Rb3SeTaTe3 (Cm, no. 8), ordered Cm structure with 47% unlike-atom pairs by GGA-PBEsol => hole mass (harmonic mean over directions) 0.976 m_e
Ag2CuInY4 (R-3m, no. 166) by vdW-DF-C09 => calculated band gap 0.0 eV
IrSbZr (P-62m, no. 189) by PET-MAD-S 1.6 (machine-learned potential) => elastic constant C44 60.11 GPa, Poisson's ratio (Hill average) 0.374, longitudinal speed of sound in a polycrystal 4.418 km/s, transverse speed of sound in a polycrystal 1.984 km/s, elastic Debye temperature 248.0 K; vs observed: IrSbZr (F-43m): longitudinal speed of sound 4.479 km/s (polycrystal, 97% dense, 295 K, ultrasonic measurement), transverse speed of sound 2.486 km/s (polycrystal, 97% dense, 295 K, ultrasonic measurement), Debye temperature 297 K (polycrystal, 97% dense, from elastic constants, from ultrasonic sound speeds)
CrRh4 (I4/m, no. 87), biaxially strained by -3% in the (001) plane by BLYP => calculated band gap 0.0 eV
GaNi6Si (P4/mmm) by r²SCAN => density of states within about 0.2 eV of the Fermi level 0.597 states/eV per atom, spin polarisation near the Fermi level -66.87 %, largest spin moment on one atom 0.245 μB
MoPd5 (P-62m, no. 189) by EAM (force field) => elastic constant C44 27.60 GPa, Poisson's ratio (Hill average) 0.393, longitudinal speed of sound in a polycrystal 4.350 km/s, transverse speed of sound in a polycrystal 1.827 km/s, elastic Debye temperature 247.5 K
Cd3MgS3Se (Pmmm, no. 47), biaxially strained by +0.75% in the (100) plane by HSE06 => volume 21 Å³ per atom
chalcopyrite-type CuN2P by GGA-PBEsol => hole mass (harmonic mean over directions) 1.743 m_e
B1 PuSb by PBEsol+SOC => density of states within about 0.2 eV of the Fermi level 3.457 states/eV per atom, largest spin moment on one atom 4.619 μB, largest orbital moment on one atom, in size 2.996 μB; vs observed: ordered moment 0.63 μB (for Pu)
BCuSSe (Cc, no. 9) by sX-LDA => calculated smallest direct gap 2.363 eV, median energy of the optical transitions 6.319 eV
CH3Cl (Cmc2_1, no. 36) by rVV10 => formation energy -0.3 eV per atom
Ag2Au4Cd3 (C2/m, no. 12), biaxially strained by -1.6% in the (010) plane by HSE06 => calculated band gap 0.0 eV
K3AlF6 (R-3) by r²SCAN (remark: doubtful) => hole mass (harmonic mean over directions) 7.928 m_e
Hg2RbScTe4 (I222, no. 23), +2.25% [010]/[100] shear strain by sX-LDA => calculated smallest direct gap 1.938 eV, hole mass (harmonic mean over directions) 1.699 m_e
TiBi2AlO6 (R3) by MACE-MPA-0 (machine-learned potential) => elastic constant C44 40.04 GPa, Poisson's ratio (Hill average) 0.334, longitudinal speed of sound in a polycrystal 4.589 km/s, transverse speed of sound in a polycrystal 2.292 km/s, elastic Debye temperature 333.9 K
CSe2 (P42/mnm) by optB88-vdW => volume 30 Å³ per atom
Na3VTe4 (R3m) by HSE06 => electron effective mass 0.69 electron masses
KTlBr2 (R-3m) by SOGGA11-X (remark: without LO-TO splitting) => highest zone-center phonon 122 cm⁻¹
Ag5Al6 (Immm, no. 71), at p = 1.5 GPa by r²SCAN => density of states within about 0.4 eV of the Fermi level 0.287 states/eV per atom
SiTi3 (Fm-3m, no. 225) by r²SCAN => density of states within about 0.2 eV of the Fermi level 0.518 states/eV per atom, mean Fermi velocity 2.904 10⁵ m/s, spin polarisation near the Fermi level -25.20 %, largest spin moment on one atom 1.297 μB
ScAgCr2O8 (I-4m2) by MACE-MPA-0 (machine-learned potential) (remark: without LO-TO splitting) => highest zone-center phonon 848 cm⁻¹
Ga3Se4Te2Tl3, nanosheet by GGA-PBEsol (remark: doubtful) => electron affinity 4.5 eV
Si3GeO8 (I-42m) by HSE06+D3(BJ) => calculated band gap 5.9 eV
ordered Ta2.75Nb0.25Cr (Pm-3m, no. 221), under uniaxial strain of -1% in the [111] direction by r²SCAN => density of states within about 0.4 eV of the Fermi level 1.185 states/eV per atom, energy relative to the unstrained cell 0.365 meV/atom, uniaxial stress, positive in tension -0.801 GPa